r2SCAN+rVV10 gives eta-Mn3N2 (-2.4% uniaxial strain along [001]) a density of states within about 0.4 eV of the Fermi level of 0.320 states/eV per atom and a largest spin moment on one atom of 3.456 μB. Measurements on unstrained Mn3N2 (I4/mmm) find an ordered moment of 3.4 μB (for Mn, 11 K, neutron powder diffraction).
HSE06 predicts that PbMgSeTe (space group R3m) has a computed band gap of 0.89 eV.
PET-OMAD-S (machine-learned potential) gives Sc2ZnAl (space group P4/mmm) (+3% biaxial strain in the (110) plane) (remark: without LO-TO splitting) a highest zone-center phonon frequency of 267 cm⁻¹.
PET-OMat-S (machine-learned potential) predicts that ordered In0.4Al0.6N (space group R-3m) (at 7.5 GPa) has a mean lattice thermal conductivity at 300 K of 12.12 W/(m K), a lattice thermal conductivity across the c axis at 300 K of 13.84 W/(m K), a lattice thermal conductivity along the c axis at 300 K of 8.667 W/(m K) and a mean lattice thermal conductivity at 300 K with a single isotope of each element of 12.13 W/(m K).